Calculated properties

| Formula | Symmetry | Case | Functional | Remark | Result | measured |
|---|---|---|---|---|---|---|
| Sc5BiSe4 | Immm | (100) surface, 7.8 Å film | DFT-HSE06 | - | workfunction 3.33 eV | - |
| (100)-oriented CoPtPdNi surface | I-4m2, No. 119 | 5.6 Å thick layer | PBEsol+SOC | - | DOS within ~0.2 eV of EF 1.497 states/eV per atom; maximum site-projected spin moment 2.050 μB; maximum absolute m_orb over all atomic sites 0.176 μB | - |
| Ti3Ta2NbGeSi2 | Amm2, No. 38 | - | PET-MAD-S 1.6 (machine-learned potential) | - | ΔHf -0.65 eV atom⁻¹ | - |
| IrNi6Ag5 | Immm | - | DFT-PBEsol | - | mass per unit volume 11.29 g/cm³; mean nearest-neighbor separation 2.577 Å; lattice parameter along the a axis 3.853 Å; lattice parameter b 7.181 Å; cell length c 11.52 Å; average distance from Ag to its 12 nearest neighbors 2.671 Å | - |
| Cu4O3 | I41/amd | P substituting for O (site 1 of 2), 1 in 12 | DFT-r2SCAN | - | energy of substitution 3.39 eV | - |
| Rb2PoBr6 | I4/m, No. 87 | - | r2SCAN+D3(BJ)-ATM | - | calculated largest gap near EF 3.123 eV; calculated E_LUMO − E_HOMO 3.123 eV | - |
| NbP2 | C2/m | (010) surface, 4.9 Å film | vdW-DF3-opt2 | doubtful: it includes the strain energy of another functional's geometry | surface formation energy 2.13 J m-2 | - |
| (100)-oriented V5GaAl2 surface | I4/mmm, No. 139 | 3.7 Å thick layer | DFT-r2SCAN | - | surface formation energy 2.14 J m-2 | - |
| Li2CoGeS4 | Pc | neutral S interstitial, 32-atom cell | DFT-r2SCAN | - | total magnetic moment per cell 10 μB; maximum site-projected spin moment 2.399 μB | - |
| Sn2S3 | - | neutral tin-site vacancy (6-fold site) in a sheet, cell size N_atoms = 30 | WC | - | calculated largest gap near EF 1.344 eV; calculated E_LUMO − E_HOMO 1.344 eV | - |
| (010)-oriented Sc5ZrN6 surface | C2/m, No. 12 | 4.8 Å thick layer | DFT-r2SCAN | - | workfunction 2.66 eV | - |
| Al3N2P | Cm | neutral P vacancy (site 1 of 2), 36-atom cell | DFT-r2SCAN | - | avg. 1NN radial relaxation around the defect (+ outward, − inward) -0.224 Å; maximum host-atom displacement 0.308 Å | - |
| alpha-SnO | - | - | r2SCAN+rVV10 | - | lattice parameter along the a axis 3.793 Å; cell length c 4.762 Å | a = 3.802, c = 4.836 Å (tetragonal) |
| (11-20)-oriented RbPbTlBr6 surface | P312, No. 149 | 11.3 Å thick layer | DFT-PBEsol | - | surface formation energy 0.10 J m-2 | - |
| TiV4Cr | C2/m | neutral Ti vacancy, 24-atom cell, from the pure elements | DFT-HSE06 | doubtful: it includes the strain energy of another functional's geometry | formation energy 2.56 eV | - |
| (010)-oriented SrCuInS3 surface | P2_1/m, No. 11 | 7.8 Å thick layer | SevenNet-0 (machine-learned potential) | - | surface formation energy 0.33 J m-2 | - |
| ZnInGa | C2/m, No. 12 | - | DFT-HSE06 | - | calculated E_gap 0.00 eV | - |
| TiNbSe | P4/nmm | sheet, 1 layer | r2SCAN+D3(BJ) | - | workfunction 4.39 eV | - |
| Ba2PN3 | P-1 | - | DFT-PBEsol | - | Debye temperature from elastic constants 316.8 K | - |
| Cu5In | Cmmm | (100) surface, 5.7 Å film | DFT-HSE06 | - | calculated E_gap 0.00 eV | - |
| Pb7S2Se3Te2 | P-1, No. 2 | neutral lead-site vacancy (next to 1 S and 5 Se), cell size N_atoms = 28 | DFT-r2SCAN | - | avg. 1NN radial relaxation around the defect (+ outward, − inward) 0.099 Å; maximum host-atom displacement 0.225 Å | - |
| SiSbTe3 | R-3 | sheet, 2 layers | HSE06+D3 | - | calculated minimum direct band gap 1.517 eV | bulk SiSbTe3 (R-3): band gap 0.6 eV (powder, optical absorption edge) |
| Mg2Zn5O7 | Cm, No. 8 | neutral oxygen-site vacancy (site 4 of 7), 28 atoms per supercell, pure elements as reference | DFT (LDA) | doubtful: it includes the strain energy of another functional's geometry | formation energy 4.99 eV | - |
| (010)-oriented Bi2Se2Te surface | Immm, No. 71 | 8.7 Å thick layer | optB88-vdW | doubtful: it includes the strain energy of another functional's geometry | surface formation energy 0.32 J m-2 | - |